First-principles data

Within PBE+U, SrNi2Si2O8 (space group P-3m1) is found to have a lattice parameter a of 5.448 angstrom and a c-axis length of 7.848 angstrom.
PtNi6CuAl8 (space group Pmmm) (-1.5% uniaxial deformation along [001]) was studied in DFT (LDA), where its lattice parameter a equals 2.876 angstrom, its length of lattice vector b equals 5.772 angstrom, its c-axis length equals 11.45 angstrom, its mass density equals 7.221 g/cm^3, its mean nearest-neighbour (NN) spacing equals 2.470 angstrom and its shortest Ni–neighbor distance in the first coordination shell equals 2.444 angstrom.
Co3O4 (space group Fd-3m) (-2.25% biaxial strain in the (111) plane) was studied in DFT-PBEsol (remark: not the ground state), where its lattice parameter a equals 7.925 angstrom, its mass density equals 6.435 g/cm^3, its mean nearest-neighbour (NN) spacing equals 1.880 angstrom, its shortest Co–neighbor distance in the first coordination shell equals 1.878 angstrom, its d_max from Co to its first coordination shell equals 1.898 angstrom and its strain perpendicular to the (111) plane equals 2.315 %. In the lab, unstrained Co3O4 (normal spinel, Fd-3m) shows a = 8.083 Å (powder XRD). In the lab, unstrained Co3O4 (spinel, Fd-3m) shows a density of 6.11 g/cm³ (X-ray density).
Within PBE+D3(BJ), VSn2S3Se3 (space group P3m1) is found to have a lattice parameter a of 3.618 angstrom, a c-axis length of 17.46 angstrom, a mass density of 5.213 g/cm^3 and a mean nearest-neighbour (NN) spacing of 2.572 angstrom.
Within DFT-PBE, CaGe2O5 (space group P-1) (+3% uniaxial deformation along [010]) is found to have a lattice parameter a of 5.449 angstrom, a length of lattice vector b of 5.763 angstrom, a c-axis length of 6.957 angstrom, a mass density of 4.617 g/cm^3, a mean nearest-neighbour (NN) spacing of 1.865 angstrom and a shortest O–neighbor distance in the first coordination shell of 1.779 angstrom. Measurements on CaGe2O5 (P-1) find c = 6.862 Å (powder X-ray diffraction, on the paper's own axes). Measurements on unstrained CaGe2O5 (phase not stated) find a density of 4.86 g/cm³.
Within DFT-PBEsol, ZrPtSi4 (space group Amm2) (at 6 GPa) is found to have a lattice parameter a of 4.093 angstrom, a length of lattice vector b of 3.506 angstrom, a c-axis length of 12.22 angstrom, a mass density of 7.550 g/cm^3, a mean nearest-neighbour (NN) spacing of 2.590 angstrom and a shortest Zr–neighbor distance in the first coordination shell of 2.739 angstrom.
AgCd (space group P4/mmm) was studied in DFT (LDA), where its lattice parameter a equals 3.055 angstrom, its c-axis length equals 3.724 angstrom, its mass density equals 10.53 g/cm^3 and its mean nearest-neighbour (NN) spacing equals 2.852 angstrom.
L12 Fe3Ni (space group Pm-3m) was studied in DFT-PBEsol, where its lattice parameter a equals 3.480 angstrom, its mass density equals 8.917 g/cm^3, its mean nearest-neighbour (NN) spacing equals 2.460 angstrom, its shortest Ni–neighbor distance in the first coordination shell equals 2.460 angstrom and its d_max from Ni to its first coordination shell equals 2.460 angstrom.
Within PBE+U, Pb3ZnV2O9 (space group P-3m1) is found to have a lattice parameter a of 5.613 angstrom and a c-axis length of 7.001 angstrom.
Within DFT-r2SCAN, ordered Ta0.25Nb0.75Si0.75Ge0.25 (space group Pm) (+1.2% uniaxial deformation along [001]) is found to have a lattice parameter a of 5.014 angstrom, a length of lattice vector b of 3.369 angstrom, a c-axis length of 7.734 angstrom, a mass density of 7.835 g/cm^3, a mean nearest-neighbour (NN) spacing of 2.587 angstrom and a shortest Ta–neighbor distance in the first coordination shell of 2.603 angstrom.
Ag8SnSe6 (space group Pmn2_1) ((001) in-plane biaxial strain of +3%) was studied in DFT-PBE, where its lattice parameter a equals 8.346 angstrom, its length of lattice vector b equals 8.165 angstrom, its c-axis length equals 10.78 angstrom, its mass density equals 6.581 g/cm^3, its mean nearest-neighbour (NN) spacing equals 2.618 angstrom and its shortest Se–neighbor distance in the first coordination shell equals 2.561 angstrom. In the lab, Ag8SnSe6 (β', Pmn21) shows a = 11.07 Å (298 K, on the paper's own axes). In the lab, unstrained Ag8SnSe6 (Pmn21) shows a density of 7.01 g/cm³ (298 K, directly measured density).
Hg2PBr (space group R3m) was studied in PBE+D3(BJ), where its lattice parameter a equals 4.329 angstrom, its c-axis length equals 22.00 angstrom, its mass density equals 7.145 g/cm^3, its mean nearest-neighbour (NN) spacing equals 2.576 angstrom, its shortest P–neighbor distance in the first coordination shell equals 2.440 angstrom and its d_max from P to its first coordination shell equals 2.507 angstrom.
Ti3VSi2Ge2 (space group Pmmm) was studied in DFT-r2SCAN, where its lattice parameter a equals 3.579 angstrom, its length of lattice vector b equals 4.435 angstrom, its c-axis length equals 7.463 angstrom, its mass density equals 5.550 g/cm^3, its mean nearest-neighbour (NN) spacing equals 2.574 angstrom and its shortest V–neighbor distance in the first coordination shell equals 2.551 angstrom.
Within DFT-r2SCAN, hexagonal diamond elemental silicon (+1.6% uniaxial deformation along [0001]) is found to have a lattice parameter a of 3.821 angstrom, a c-axis length of 6.438 angstrom, a mass density of 2.292 g/cm^3, a mean nearest-neighbour (NN) spacing of 2.355 angstrom, a shortest Si–neighbor distance in the first coordination shell of 2.355 angstrom and a d_max from Si to its first coordination shell of 2.394 angstrom. Experiment gives unstrained Si (phase not stated) a density of 2.33 g/cm³ (77 K). Experiment gives unstrained Si (δ, hP4, P63/mmc) a = 3.8, c = 6.28 Å (metastable, decompressed from β-Si).
Ba2Ta2O7 (space group Imma) ((010) in-plane biaxial strain of +2.25%) was studied in DFT-r2SCAN, where its lattice parameter a equals 7.825 angstrom, its length of lattice vector b equals 10.49 angstrom, its c-axis length equals 8.161 angstrom, its mass density equals 7.421 g/cm^3, its mean nearest-neighbour (NN) spacing equals 2.097 angstrom and its shortest Ta–neighbor distance in the first coordination shell equals 1.947 angstrom.
ordered SrGa1.5Al2.5 (space group P2) (at p = 4 GPa) was studied in DFT-PBEsol, where its lattice parameter a equals 6.074 angstrom, its length of lattice vector b equals 6.093 angstrom, its c-axis length equals 6.198 angstrom, its mass density equals 4.289 g/cm^3, its mean nearest-neighbour (NN) spacing equals 2.687 angstrom and its shortest Sr–neighbor distance in the first coordination shell equals 3.237 angstrom.